DFT results

## Sc2SeS [P63/mmc], (11-20) surface, 3.7 Å film
hybrid DFT (HSE06) results
theoretical band gap E_g: 0.0 eV

## MgHg3S2Te2 [Cm, no. 8]
DFT (r2SCAN) results
theoretical band gap E_g: 0.0 eV

## Ag3CuIn3 [P63/mmc, no. 194]
optPBE-vdW results
theoretical band gap E_g: 0.0 eV

## PtAg3HgCu3 [Pmmm, no. 47]
hybrid DFT (HSE06) results
theoretical band gap E_g: 0.0 eV

## tetragonal TlS [I4/mcm, no. 140]
DFT (LDA) results
theoretical band gap E_g: 0.0 eV
experimental value: band gap = 0.9 eV

## LaPdAuGe2 [P4/nmm, no. 129], (100)-oriented surface, 8.8 Å thick
BLYP results
theoretical band gap E_g: 0.0 eV

## Co4NiCu2 [R3m, no. 160], (11-20)-oriented surface, 4.9 Å thick
r2SCAN+rVV10 results
theoretical band gap E_g: 0.0 eV

## Ca2RuH6 [Fm-3m, no. 225], (111)-oriented surface, 4.1 Å thick
evGW0@r2SCAN results
remark: doubtful
theoretical band gap E_g: 4.6 eV

## Ag5Cu [Cm]
DFT (r2SCAN) results
theoretical band gap E_g: 0.0 eV

## W2S5O [I4/mmm, no. 139]
hybrid DFT (HSE06) results
theoretical band gap E_g: 0.0 eV

## Zr2Ti3N5 [Immm], (010) surface, 6.6 Å film
HISS results
theoretical band gap E_g: 0.0 eV

## Hf2MoPd [P4/mmm], (110) surface, 9.3 Å film
hybrid DFT (HSE06) results
theoretical band gap E_g: 0.0 eV

## GeSe2 [P41212, no. 92]
GW (G₀W₀@r2SCAN) results
theoretical band gap E_g: 2.4 eV
experimental value: GeSe2 (amorphous): optical gap = 2.24 eV (298 K, approximate)

## Ag4TeO5 [I4/m], (001) surface, 3.9 Å film
DFT (r2SCAN) results
theoretical band gap E_g: 0.8 eV

## La2AlGaO6 [P21/c, no. 14]
DFT (r2SCAN) results
theoretical band gap E_g: 4.4 eV

## Pt3In [P63/mmc]
hybrid DFT (HSE06) results
theoretical band gap E_g: 0.0 eV
experimental value: Pt3In (Cu3Au type, Pm-3m): band gap = 0 eV (a metal, no gap)

## Ta3V2Mo3 [Immm, no. 71], (010)-oriented surface, 11.2 Å thick
HSE12s results
theoretical band gap E_g: 0.0 eV

## Cd4As5P3 [P1, no. 1]
hybrid DFT (HSE06) results
theoretical band gap E_g: 1.9 eV

## MgZnSe2 [Cm]
MS1 results
theoretical band gap E_g: 2.5 eV

## Cr2O3, thin film exposing the (010) face, ~8 Å thick, outermost Cr replaced by V
PBEsol+DMFT results
theoretical band gap E_g: 0.0 eV

## ScAlN2 [P4/nmm, no. 129], (110)-oriented surface, 10.8 Å thick
HSEsol results
theoretical band gap E_g: 1.9 eV

## LaYbO3 perovskite, (100)-oriented surface, 9.0 Å thick
DFT (PBEsol) results
theoretical band gap E_g: 0.0 eV

## TiSiO4 [P63mc]
LAK results
theoretical band gap E_g: 4.8 eV

## CaIrO3-type MgGeO3, (110)-oriented surface, 10.8 Å thick
HISS+SOC results
theoretical band gap E_g: 4.8 eV
experimental value: bulk MgGeO3 (Pbca): optical gap = 5.68 eV (polycrystal, 295 K, diffuse reflectance)

## LaMn3Ge2 [P63/mmc, no. 194], (10-10)-oriented surface, 3.5 Å thick
DFT (r2SCAN) results
theoretical band gap E_g: 0.0 eV

## Sn4SbAs3S2Te8 [Cm, no. 8]
GW (G₀W₀@PBE) results
theoretical band gap E_g: 0.2 eV

## MgAl2Se4 [I-42m, no. 121]
evGW0@r2SCAN results
theoretical band gap E_g: 4.0 eV

## Hf2Nb2CN2 [Imm2, no. 44], (100)-oriented surface, 8.8 Å thick
HSE03 results
theoretical band gap E_g: 0.0 eV

## Ge2SSe [P21/c]
TASK results
theoretical band gap E_g: 1.4 eV
experimental value: Ge2SSe (alloy, Pnma): band gap = 1.28 eV (optical absorption)

## PdNiSn [P21/m, no. 11]
SG4 results
theoretical band gap E_g: 0.0 eV

## Y5AsSb4 [I4/mmm, no. 139], (001)-oriented surface, 15.1 Å thick
DFT (PBEsol) results
theoretical band gap E_g: 0.0 eV

## MgHgTeSe [Pm, no. 6]
HSE12s results
theoretical band gap E_g: 1.2 eV